Simulation summary

When spinel ZnGa2O4 (#227) is calculated with r2SCAN0, the atomic volume is 10.1 Å³/atom. In experiments on PbSe (Fm-3m), the volume is 28.71 Å³/atom (diffraction). We ran rev-vdW-DF2 on rock-salt PbSe (#225) (non-spin-polarized) and found that its atomic volume is 29.4 Å³/atom.